{"compound": "B20 manganese silicide", "space_group": "P2_13", "system": "+2% biaxial strain in the (111) plane", "method": "PBE", "unit cell dimension a [Å]": 4.562, "D_calc [g/cm3]": 5.811, "mean NN distance [Å]": 2.298, "shortest bond length from Si to its first coordination sphere [Å]": 2.265, "longest Si bond length in the first coordination shell [Å]": 2.865, "out-of-plane strain ε⊥ for the (111) orientation [%]": -1.083, "experimental value": "unstrained MnSi (P213): density 5.9 g/cm³ (given as specific gravity); unstrained MnSi (cubic, P213): a = 4.56 Å"}
{"compound": "orthorhombic IrCo2NiAl4", "space_group": "Pmmm", "system": "-2.25% biaxial strain in the (001) plane", "method": "PBEsol", "total magnetic moment per atom [μB/atom]": 0.02}
{"compound": "ordered In0.5Ga0.5S", "system": "sheet, +3% biaxial strain in its plane", "method": "PBEsol+SOC", "calculated band-gap energy [eV]": 1.45}
{"compound": "platinum", "method": "PBE", "elastic modulus C44 [GPa]": 65.23, "Poisson's ratio (Voigt–Reuss–Hill average)": 0.396, "longitudinal sound velocity vl (polycrystalline) [km/s]": 3.950, "transverse acoustic velocity vT in polycrystalline form [km/s]": 1.637, "elastic-constant Debye temperature TD [K]": 220.6, "experimental value": "C44 76.5 GPa (single crystal, 300 K), Poisson's ratio 0.38 (polycrystal, 295 K), longitudinal speed of sound 3.96 km/s (polycrystal, 293 K), transverse speed of sound 1.69 km/s (fcc), Debye temperature 225 K (average value)"}
{"compound": "rock-salt PbTe", "space_group": "Fm-3m", "method": "revPBE", "atomic volume [Å³ per atom]": 36.2, "experimental value": "volume 33.90 Å³/atom (diffraction)"}
{"compound": "tetragonal Ta2Si3C5", "space_group": "I-4m2", "system": "-0.8% biaxial strain in the (001) plane", "method": "PBEsol", "unit cell dimension a [Å]": 3.161, "unit cell dimension c [Å]": 23.53, "D_calc [g/cm3]": 7.151, "mean NN distance [Å]": 1.938, "shortest bond length from Ta to its first coordination sphere [Å]": 2.059, "longest Ta bond length in the first coordination shell [Å]": 2.074}
{"compound": "tetragonal Sr2TiNbO6", "space_group": "P4/mmm", "method": "PBE", "E_f [eV atom⁻¹]": -3.00}
{"compound": "hexagonal diiron phosphide", "system": "no spin", "method": "vdW-DF-C09", "DOS near EF (about ±0.2 eV) [states/eV per atom]": 1.508}
{"compound": "monoclinic WNbCN", "space_group": "Pm", "method": "r2SCAN", "D_calc [g/cm3]": 10.84, "mean NN distance [Å]": 2.044, "unit cell dimension a [Å]": 5.288, "unit cell dimension b [Å]": 3.030, "unit cell dimension c [Å]": 5.989, "lattice parameter β (conventional cell) [deg]": 105.0}
{"compound": "orthorhombic Co3Ni2Cu3Al8", "space_group": "Pmm2", "system": "at 20 GPa", "method": "r2SCAN", "total magnetic moment per atom [μB/atom]": 0.08}
{"compound": "MoTe2", "system": "sheet, -1.2% biaxial strain in its plane", "method": "LDA", "remark": "without LO-TO splitting", "highest-frequency Γ mode without LO–TO splitting [cm-1]": 301}
{"compound": "TiW", "space_group": "Cmmm", "system": "-2% biaxial strain in the (001) plane", "method": "PBE", "lowest optical-branch frequency at the BZ center (negative for an imaginary mode) [cm-1]": 147.5}
{"compound": "rhombohedral K4ZnAsP", "space_group": "R3m", "system": "+1.5% uniaxial strain along [11-20]", "method": "PBEsol", "energy difference ΔE with respect to the unstrained lattice [meV per atom]": 0.610, "uniaxial stress (tension positive) [GPa]": 0.399}
{"compound": "LiBaP", "space_group": "P-6m2", "method": "MS2", "calculated band-gap energy [eV]": 0.96}
{"compound": "In2AlN2As", "space_group": "P3m1", "method": "revTPSS", "DOS near EF (about ±0.2 eV) [states/eV per atom]": 0.243}
{"compound": "rhombohedral AgSn", "space_group": "R-3m", "method": "PET-OMat-S (machine-learned potential)", "E_f [eV atom⁻¹]": 0.04}